| compound | symmetry | method | volume [Å³/atom] | lab value |
|---|---|---|---|---|
| germanium monosulfide (GeS) | Cmcm, no. 63 | r2SCAN+rVV10 | 24 | GeS (Pnma): volume = 20.54 Å³/atom (diffraction) |